formula	space group	method	result	experiment
Bi3SbTe6	C2/m	PET-OMat-S+D3(BJ) (machine-learned potential)	G$_{VRH}$ 17.77 GPa; Hill-averaged Young's modulus 46.04 GPa; maximum zone-centre vibrational frequency of the computational cell 148.9 cm-1; ΔE relative to the Pm configuration -0.669 meV atom⁻¹	-
cubic SrTiO$_{3}$	-	DFT (PBE)	G$_{VRH}$ 109.1 GPa; Hill-averaged Young's modulus 269.7 GPa; elastic stiffness constant C$_{11}$ 314.2 GPa; elastic stiffness constant C$_{12}$ 98.78 GPa; elastic stiffness constant C$_{44}$ 110.0 GPa	shear modulus = 116.78 GPa (perovskite, 298 K, Hill average of single-crystal elastic constants, ultrasonic pulse), Young's modulus = 285 GPa, C11 = 322 GPa (cubic perovskite, resonant ultrasound spectroscopy), C12 = 102 GPa (cubic perovskite, single crystal, 300 K, resonant ultrasound spectroscopy), C44 = 125 GPa (cubic perovskite, resonant ultrasound spectroscopy)
SiGe	Pmma, no. 51	PET-OMat-S (machine-learned potential)	G$_{VRH}$ 52.19 GPa; Hill-averaged Young's modulus 126.2 GPa; Voigt-Reuss-Hill Poisson ratio ν$_{VRH}$ 0.209; theoretical Vickers hardness (H$_{v}$, empirical model) 7.881 GPa; aggregate compressional wave velocity V$_{P}$ 6.099 km/s; transverse wave speed c$_{T}$ in a polycrystalline solid 3.701 km/s	-
Ag$_{2}$CuAl	P3m1, no. 156	MACE-MPA-0 (machine-learned potential)	G$_{VRH}$ 31.74 GPa; Hill-averaged Young's modulus 85.18 GPa; elastic stiffness constant C$_{11}$ 123.0 GPa; elastic stiffness constant C$_{12}$ 70.38 GPa; elastic stiffness constant C$_{13}$ 65.99 GPa; elastic stiffness constant C$_{33}$ 161.2 GPa	-
monteponite (CdO)	-	DFT (PBE)	G$_{VRH}$ 44.06 GPa; Hill-averaged Young's modulus 118.4 GPa; Voigt-Reuss-Hill Poisson ratio ν$_{VRH}$ 0.344; aggregate compressional wave velocity V$_{P}$ 4.871 km/s; transverse wave speed c$_{T}$ in a polycrystalline solid 2.377 km/s; Debye temperature from elastic wave velocities 332.5 K	Debye temperature = 255 K (NaCl type, 298 K, diffraction, X-ray Debye-Waller factors)
Ti$_{3}$NiSi$_{8}$	Cmmm, no. 65	PET-OMat-S (machine-learned potential)	G$_{VRH}$ 79.67 GPa; Hill-averaged Young's modulus 195.8 GPa; Voigt-Reuss-Hill Poisson ratio ν$_{VRH}$ 0.229; aggregate compressional wave velocity V$_{P}$ 7.767 km/s; transverse wave speed c$_{T}$ in a polycrystalline solid 4.604 km/s; Debye temperature from elastic wave velocities 606.0 K	-
CaCdFe$_{4}$O$_{8}$	R3m, no. 160	PET-OMat-S (machine-learned potential)	G$_{VRH}$ 48.15 GPa; Hill-averaged Young's modulus 129.2 GPa; elastic stiffness constant C$_{11}$ 206.7 GPa; elastic stiffness constant C$_{12}$ 104.0 GPa; elastic stiffness constant C$_{13}$ 94.02 GPa; elastic stiffness constant C$_{33}$ 224.2 GPa	-
Zn2SSe	P3m1	Stillinger-Weber (force field)	G$_{VRH}$ 34.32 GPa; Hill-averaged Young's modulus 90.60 GPa; elastic stiffness constant C$_{11}$ 122.5 GPa; elastic stiffness constant C$_{12}$ 61.47 GPa; elastic stiffness constant C$_{13}$ 59.72 GPa; elastic stiffness constant C$_{33}$ 150.3 GPa	-